Calculated properties

orthorhombic C$_{14}$H$_8$Se$_2$ [Pbca] (at a pressure of 1 GPa) was studied in DFT (LDA), where its calculated electronic band gap equals 2.46 eV.

monoclinic CaTiGe$_2$O$_7$ [C2] (biaxial ε$_∥$ = +0.5%, (001) plane) was studied in DFT-PBEsol, where its calculated electronic band gap equals 3.15 eV.

Within r2SCAN+D3(BJ), rhombohedral Bi$_2$SbGaS$_6$ [R3m] is found to have a calculated electronic band gap of 0.84 eV.

rhombohedral Ba$_2$BiTaO$_6$ (-2.4% strain applied along the [11$\bar{2}$0] axis) was studied in DFT (LDA) (remark: doubtful: the cells may differ in a second way, such as a distortion that only some of them made, so their differences needn't come from the stated change), where its calculated electronic band gap equals 2.27 eV. In experiments on Ba2BiTaO6 (R-3), the band gap is 3.2 eV (film, 40 nm, optical absorption).

Within AM05, tetragonal TiTaRu$_2$Ga$_4$ [P4mm] (lattice fixed to that of TiTaRu$_2$Al$_4$) is found to have a calculated electronic band gap of 0.00 eV.

tetragonal LaCoGe$_3$ [I4mm] (biaxial ε$_∥$ = +2%, (001) plane) was studied in DFT-HSE06, where its calculated electronic band gap equals 0.00 eV. In experiments on unstrained LaCoGe3 (I4mm), the band gap is 0 eV (a metal, no gap).

monoclinic Pb$_4$SSe$_2$Te [C2/m] (biaxial ε$_∥$ = -0.75%, (001) plane) was studied in DFT-HSE06 (remark: doubtful: the step to a band edge, which was taken from another method's bands, may not hold here), where its calculated electronic band gap equals 0.74 eV.

Within optB88-vdW, cubic TaRhNi$_4$ [F$\bar{4}$3m] (biaxial ε$_∥$ = +1%, (111) plane) is found to have a calculated electronic band gap of 0.00 eV.

Within DFT-PBEsol, orthorhombic Mg$_2$AgBr$_5$ [Cmcm] is found to have a calculated electronic band gap of 2.24 eV.

rhombohedral Sc$_2$Al$_3$BN$_6$ [R3] (biaxial ε$_∥$ = +3%, (0001) plane) was studied in DFT-HSE06, where its calculated electronic band gap equals 3.93 eV.

A 2D sheet of ScGeBiTe$_4$ was studied in HSEsol, where its calculated electronic band gap equals 1.23 eV.

Within DFT-HSE06, orthorhombic RbCuCaS$_2$ [Cmme] is found to have a calculated electronic band gap of 3.46 eV.

IrCo3Ni [Imm2] (-2% biaxial strain in the (010) plane) was studied in DFT-HSE06, where its calculated electronic band gap equals 0.00 eV.

Within DFT-r2SCAN, tetragonal MnMo$_7$ [P4/mmm] (biaxial ε$_∥$ = -0.8%, (100) plane) is found to have a calculated electronic band gap of 0.00 eV.

rhombohedral Co$_2$AgAl$_4$ [R$\bar{3}$m] (spin polarisation off) was studied in WC, where its calculated electronic band gap equals 0.00 eV.

Pt2Ni3Al5 [C2/m] (+3% biaxial strain in the (001) plane, other dimensions held) was studied in r2SCAN+SOC, where its calculated electronic band gap equals 0.00 eV.